{"compound": "Cd4S2SeTe", "space_group": "Cm", "system": "-3% biaxial strain in the (001) plane, other dimensions held", "method": "GGA-PBEsol", "computed minimum direct band gap [eV]": 0.432}
{"compound": "vacancy-ordered double perovskite cesium hexaiodoplatinate(IV)", "system": "+2.4% biaxial strain in the (111) plane", "method": "HSE06@PBE", "computed minimum direct band gap [eV]": 1.389, "lab value": "unstrained Cs2PtI6 (Fm-3m): band gap 1.3 eV (powder, experimental gap)"}
{"compound": "O4SiSn", "space_group": "Cmmm", "method": "GW (G₀W₀@PBE)", "computed minimum direct band gap [eV]": 3.704}
{"compound": "H2Mg2O3", "system": "two-dimensional structure, +3% biaxial strain in its plane", "method": "LDA", "remark": "doubtful", "computed minimum direct band gap [eV]": 3.635}
{"compound": "K2TaNbO6", "space_group": "R3m", "system": "-1.5% biaxial strain in the (11-20) plane", "method": "PBE0@PBE", "computed minimum direct band gap [eV]": 4.540}
{"compound": "Mo2SeTe3", "space_group": "P3m1", "system": "+2% uniaxial strain along [0001], other dimensions held", "method": "HSE06@PBE", "computed minimum direct band gap [eV]": 1.242}
{"compound": "Ba2HfO6Pb", "space_group": "P4/mmm", "method": "r²SCAN", "computed minimum direct band gap [eV]": 0.818}
{"compound": "S8Sn3Ti", "system": "two-dimensional structure", "method": "r²SCAN", "computed minimum direct band gap [eV]": 1.278}